Within GGA-PBEsol, the Nb_Ta defect in MgTa2O6 (magnesium ditantalate) in P4_2/mnm (1 in 8) is found to have a lattice parameter along the a axis of 4.728 Å, a unit-cell parameter c of 9.177 Å, an avg. dopant–NN distance (6 neighbors) of 1.984 Å and a ΔV_atom/V_atom of -0.068 %. NiCu2Zn in P4/mmm was studied in GGA-PBE, where its lattice parameter along the a axis equals 3.601 Å and its unit-cell parameter c equals 3.706 Å. When NiCu2Zn (P4/mmm) is measured, a = 3.635, c = 3.635 Å (diffraction).